| Compound | Symmetry | Case | lab value | Functional | Mean atomic volume [Å^3/atom] |
|---|---|---|---|---|---|
| TaPt | Cmcm | - | - | PET-OMAD-S (machine-learned potential) | 16.2 |
| LaOsSi3 | I4mm | - | - | revTPSS | 17.9 |
| CdBe2S2Se | Imm2 | - | - | DFT-PBEsol | 17.9 |
| ScGaCO | P63mc | - | - | MACE-MPA-0 (machine-learned potential) | 12.0 |
| Au3In | Pm-3m | - | Au3In (Pmmn): volume = 17.98 Å³/atom (diffraction) | mBEEF | 17.9 |
| RbBrF6 | R-3m | -1.5% biaxial strain in the (10-10) plane | - | DFT (r2SCAN) | 16.1 |
| CoNi2Ga3 | P4/mmm | at a pressure of 6 GPa | - | SevenNet-0 (machine-learned potential) | 11.8 |
| HfZrMoAu | F-43m | - | - | DFT-PBEsol | 18.3 |
| Ba3SnO4 | I4/mmm | - | - | AM05 | 19.5 |
| In3P2N | I-4m2 | - | - | TM | 21.7 |
| BaAg2Sn2 | Fmmm | - | BaAg2Sn2 (I4/mmm): volume = 26.26 Å³/atom (diffraction) | vdW-DF2 | 30.9 |
| L12 HfPt3 | Pm-3m | - | HfPt3 (P63/mmc): volume = 15.83 Å³/atom (diffraction) | optB86b-vdW | 16.1 |
| ordered Sn0.125Si0.875 | Amm2 | - | - | DFT (LDA) | 21.2 |
| CsAgBr2 | R-3m | - | CsAgBr2 (Cmcm): volume = 33.86 Å³/atom (diffraction) | DFT (LDA) | 29.7 |
| Mg2GaBiO6 | R3 | -3% isotropic strain within the (10-10) plane | - | DFT-PBEsol | 10.6 |
| YBiCu2O4 | P-3m1 | (1,1) superlattice | - | SevenNet-l3i5+D3(BJ) (machine-learned potential) | 16.2 |